DFT results

With HSE06+D3, we obtain for hexagonal ZrS2 (space group P63mc) (under uniaxial strain of +3% in the [11-20] direction) a cell parameter along the c axis of 12.02 Å, a ρ_calc of 3.608 g/cc, a mean nearest-neighbour distance of 2.547 Å, a d_min(Zr–first shell) of 2.547 Å, a maximum first-shell Zr–neighbour separation r_max of 2.575 Å and a mean transverse normal strain of -0.592 %. Experiment gives unstrained ZrS2 (hexagonal, P-3m1) a density of 3.87 g/cm³.

Calculations on Ba2LaRuO6 (space group R-3) (-1% uniaxial strain along [11-20]) with HSE06 hybrid DFT (remark: not the ground state) yield a cell parameter along the c axis of 14.73 Å, a ρ_calc of 6.536 g/cc, a mean nearest-neighbour distance of 2.149 Å, a d_min(Ba–first shell) of 2.750 Å, a maximum first-shell Ba–neighbour separation r_max of 3.182 Å and a mean transverse normal strain of 0.479 %.

Calculations on tetragonal AcZn2PN4 (space group I-42m) (under biaxial strain of +0.75% in the (100) plane) with r2SCAN meta-GGA yield a cell parameter along the c axis of 7.146 Å, a ρ_calc of 7.338 g/cc, a mean nearest-neighbour distance of 1.888 Å, a d_min(Ac–first shell) of 2.580 Å, a maximum first-shell Ac–neighbour separation r_max of 2.580 Å and an out-of-plane strain normal to (100) of -0.686 %.

With r2SCAN meta-GGA, we obtain for tetragonal Ti2SiC (space group P4/mmm) (under uniaxial strain of +0.5% in the [100] direction) a cell parameter along the c axis of 4.763 Å, a ρ_calc of 4.233 g/cc, a mean nearest-neighbour distance of 2.365 Å, a d_min(C–first shell) of 2.365 Å, a maximum first-shell C–neighbour separation r_max of 2.381 Å and a mean transverse normal strain of -0.127 %.

With r2SCAN meta-GGA, we obtain for trigonal B6P2AsSb3 (space group P3m1) (under biaxial strain of -1.6% in the (10-10) plane) a cell parameter along the c axis of 17.05 Å, a ρ_calc of 5.315 g/cc, a mean nearest-neighbour distance of 2.059 Å, a d_min(B–first shell) of 1.933 Å, a maximum first-shell B–neighbour separation r_max of 2.263 Å and an out-of-plane strain normal to (10-10) of 0.470 %.

Calculations on tetragonal HfGeSe4 (space group I41/a) (under uniaxial strain of +1.2% in the [100] direction) with r2SCAN meta-GGA yield a cell parameter along the c axis of 13.91 Å, a ρ_calc of 6.841 g/cc, a mean nearest-neighbour distance of 2.485 Å, a d_min(Hf–first shell) of 2.711 Å, a maximum first-shell Hf–neighbour separation r_max of 2.901 Å and a mean transverse normal strain of -0.359 %.

Calculations on RbAu3Si (space group R3m) (+0.5% biaxial strain in the (11-20) plane) with HSE06 hybrid DFT yield a cell parameter along the c axis of 8.788 Å, a ρ_calc of 9.817 g/cc, a mean nearest-neighbour distance of 2.644 Å, a d_min(Si–first shell) of 2.445 Å, a maximum first-shell Si–neighbour separation r_max of 2.639 Å and an out-of-plane strain normal to (11-20) of -0.425 %.

Calculations on tetragonal Cu2ZnI4 (space group I-42m) (under uniaxial strain of +1% in the [100] direction) with r2SCAN meta-GGA yield a cell parameter along the c axis of 11.87 Å, a ρ_calc of 5.278 g/cc, a mean nearest-neighbour distance of 2.618 Å, a d_min(I–first shell) of 2.615 Å, a maximum first-shell I–neighbour separation r_max of 2.632 Å and a mean transverse normal strain of -0.340 %.

Calculations on tetragonal GaAlN2 (space group I-42d) (under biaxial strain of +0.8% in the (100) plane) with r2SCAN meta-GGA yield a cell parameter along the c axis of 8.948 Å, a ρ_calc of 4.712 g/cc, a mean nearest-neighbour distance of 1.909 Å, a d_min(Al–first shell) of 1.891 Å, a maximum first-shell Al–neighbour separation r_max of 1.892 Å and an out-of-plane strain normal to (100) of -0.865 %.

With rev-vdW-DF2, we obtain for triclinic PN (space group P1) (remark: doubtful) a cell parameter along the c axis of 8.826 Å.

With r2SCAN meta-GGA, we obtain for zincite (ZnO) (under biaxial strain of +1.6% in the (10-10) plane) a cell parameter along the c axis of 5.314 Å, a ρ_calc of 5.608 g/cc, a mean nearest-neighbour distance of 1.984 Å, a d_min(O–first shell) of 1.984 Å, a maximum first-shell O–neighbour separation r_max of 1.990 Å and an out-of-plane strain normal to (10-10) of -1.729 %. In the lab, unstrained ZnO (P63mc) shows a density of 5.61 g/cm³ (bulk). In the lab, unstrained ZnO (wurtzite, P63mc) shows a = 3.249, c = 5.207 Å (300 K).

With r2SCAN meta-GGA, we obtain for tetragonal Ga5P3Sb2 (space group I-4m2) (remark: doubtful: two programs disagree under PBEsol) a cell parameter along the c axis of 28.63 Å.

With r2SCAN meta-GGA, we obtain for infinite-layer CaCuO2 (under uniaxial strain of -2% in the [100] direction) a cell parameter along the c axis of 3.171 Å, a ρ_calc of 4.883 g/cc, a mean nearest-neighbour distance of 2.038 Å, a d_min(Ca–first shell) of 2.458 Å, a maximum first-shell Ca–neighbour separation r_max of 2.502 Å and a mean transverse normal strain of 0.609 %. In the lab, unstrained CaCuO2 (P4/mmm) shows a = 3.853, c = 3.177 Å (powder).

With r2SCAN meta-GGA, we obtain for tetragonal Cu2SiO4 (space group I-42d) (remark: doubtful: two programs disagree under PBEsol) a cell parameter along the c axis of 6.357 Å.

Calculations on tetragonal CuInCl4 (space group I-4) with r2SCAN meta-GGA yield a cell parameter along the c axis of 10.84 Å, a ρ_calc of 3.285 g/cc and a mean nearest-neighbour distance of 2.325 Å.

Calculations on MgCdSe2 (space group P-4m2) (-1.5% biaxial strain in the (100) plane) with r2SCAN meta-GGA yield a cell parameter along the c axis of 11.86 Å, a ρ_calc of 4.510 g/cc, a mean nearest-neighbour distance of 2.590 Å, a d_min(Mg–first shell) of 2.557 Å, a maximum first-shell Mg–neighbour separation r_max of 2.577 Å and an out-of-plane strain normal to (100) of 1.496 %.